Formula; Space group; Case; Functional; Calculated electronic band gap [eV]; experiment
GeNb; -; (001) slab, ca. 10 Å thick, outermost niobium exchanged for titanium; HSE12s; 0.00; -
NbPd4Pt(100) surface; Cmmm, No. 65; 3.9 Å thin film; r2SCAN meta-GGA; 0.00; -
GePdY2; Amm2, No. 38; -; HSE06 hybrid DFT; 0.00; -
BiKSTe; R3m, No. 160; -; GW (G₀W₀@r²SCAN); 2.11; -
InS (indium(II) sulfide); R-3m, No. 166; -; HSE06+D3; 1.72; InS (Pnnm): band gap 1.9 eV (single crystal, 300 K, optical measurements)
Al4CoNiRu2(100) surface; I4/mmm, No. 139; 4.2 Å thin film; HSE06 hybrid DFT; 0.00; -
Pd8Ti; I4/mmm, No. 139; -; HSE06 hybrid DFT; 0.00; -
Ga5NP4; Imm2; (100) surface, 7.4 Å film; DFT-LDA; 1.43; -